DFT results

scandium(III) sulfide in C2/m, -1% uniaxial strain along [010] by GGA-PBE -> unit-cell parameter a 6.420 Å, length of lattice vector b 10.97 Å, unit-cell parameter c 6.401 Å, mass per unit volume 2.906 g/cc, mean nearest-neighbour distance 2.560 Å, distance from sulfur to the closest atom in its first coordination shell 2.553 Å [expt.: unstrained Sc2S3 (Fddd): density 2.91 g/cm³]
ordered MgS0.2Te0.8 in R3m by LDA -> average volume per atom 30.2 A^3/atom
MgCdZn2O4 in Amm2 by WC (remark: doubtful: it includes the strain energy of another functional's geometry) -> formation energy from the elements -1.74 eV atom⁻¹
ordered GaAs0.5Sb0.5 in P3m1 by r²SCAN -> K0 59 GPa
ordered Sc0.75Al0.25N in P4/mmm, -1.2% uniaxial strain along [110] by PET-OMAD-S+D3(BJ) (machine-learned potential) (remark: without LO-TO splitting) -> maximum zone-center phonon frequency (no LO-TO splitting) 770 1/cm
GeBiSbTe4 in C2/m by r²SCAN -> formation energy from the elements 0.04 eV atom⁻¹
δ′-dititanium nitride, at 2.5 GPa by GGA-PBEsol -> unit-cell parameter a 4.093 Å, unit-cell parameter c 8.725 Å, mass per unit volume 4.986 g/cc, mean nearest-neighbour distance 2.026 Å, distance from titanium to the closest atom in its first coordination shell 2.026 Å, longest Ti bond length in the first coordination shell 2.053 Å [expt.: Ti2N (P42/mnm) at ambient pressure: density 4.913 g/cm³ (X-ray density); Ti2N (δ', I41/amd) at ambient pressure: a = 4.144, c = 8.787 Å]
CuInGeSe4 in I-4, -2% biaxial strain in the (001) plane by AM05 -> average volume per atom 25.0 A^3/atom
Li2TaNbO6 in R3, -1% biaxial strain in the (0001) plane by PET-OMat-S+D3(BJ) (machine-learned potential) -> strain-induced change in total energy 2.254 meV/atom, average in-plane stress (tensile positive) -3.197 GPa
LaAgNi in P-6m2 by vdW-DF -> average volume per atom 23.6 A^3/atom
NaCl-type lanthanum monosulfide by r²SCAN -> average volume per atom 25.5 A^3/atom [expt.: volume 25.08 Å³/atom (diffraction)]
CeLaZn4 in Imm2 by GGA-PBEsol -> formation energy from the elements -0.28 eV atom⁻¹
Fe3Ni3Si2 in Pmmm, -1% biaxial strain in the (100) plane by LDA -> magnetic moment per atom 0.77 μB/atom
CdHgS2 in P3m1 by GGA-PBE -> computed lowest direct bandgap 0.265 eV
yttrium scandate in P2/m, +0.5% biaxial strain in the (001) plane by GGA-PBE -> average volume per atom 12.7 A^3/atom
MgHgZn3S5 in R3m by GGA-PBEsol -> average volume per atom 21.1 A^3/atom
V2NbCN2 in Immm by GGA-PBEsol -> computed bandgap energy 0.00 eV
NaCl-type strontium selenide by GGA-PBE -> average volume per atom 31.3 A^3/atom [expt.: volume 30.23 Å³/atom (diffraction)]
HfSnO4 in R-3m by r²SCAN (remark: doubtful: it includes the strain energy of another functional's geometry) -> formation energy from the elements -2.75 eV atom⁻¹
thallium hexafluorosilicate in Fm-3m, -3% biaxial strain in the (111) plane by GGA-PBEsol (remark: doubtful) -> static εr 11.9
hafnium germanate in Cmmm, -1% biaxial strain in the (001) plane by LDA -> me* 0.36 m_e
tetragonal tin monoxide by SevenNet-0 (machine-learned potential) (remark: doubtful: it includes the strain energy of another functional's geometry) -> energy relative to the Cmc21 phase -109.2 meV/atom
HfGe2SiO8 in Pmmm by LDA -> me* 0.33 m_e
iron selenide, 2D sheet, +1% biaxial strain in its plane by GGA-PBE (remark: doubtful) -> density of states within about 0.2 eV of the Fermi energy 0.675 states/eV per atom
GaAl5P6 in Cm by PBE+D3(BJ) (remark: doubtful) -> me* 0.34 m_e
Ta4WC5 in R-3m by PET-MAD-S 1.6 (machine-learned potential) -> average volume per atom 10.9 A^3/atom
Ga2TeSe in P-3m1, -0.75% uniaxial strain along [1-100] by MACE-MPA-0+D3(BJ) (machine-learned potential) -> lowest zone-center optical phonon frequency (negative if imaginary) 22.39 1/cm
ordered ZnS0.5Se0.5 in P3m1, -1.5% biaxial strain in the (0001) plane by PET-OMat-S (machine-learned potential) -> strain-induced change in total energy 4.096 meV/atom, average in-plane stress (tensile positive) -2.035 GPa
ordered Mg0.5Zn0.5Se in P3m1, +2.25% uniaxial strain along [11-20] by HSE06@PBE -> computed bandgap energy 2.39 eV
D022 TaAl3 in I4/mmm, +2% uniaxial strain along [001] by LDA -> density of states within about 0.2 eV of the Fermi energy 0.156 states/eV per atom, average vF 3.575 10⁵ m/s, strain-induced change in total energy 5.163 meV/atom, uniaxial stress σ (positive in tension) 5.392 GPa
Bi2TeSe in P3m1 by GFN1-xTB (tight binding) -> lowest zone-center optical phonon frequency (negative if imaginary) 12.61 1/cm
WCu in R-3m, -2.25% biaxial strain in the (0001) plane, other dimensions held by GGA-PBE -> density of states within about 0.2 eV of the Fermi energy 0.563 states/eV per atom, average vF 6.313 10⁵ m/s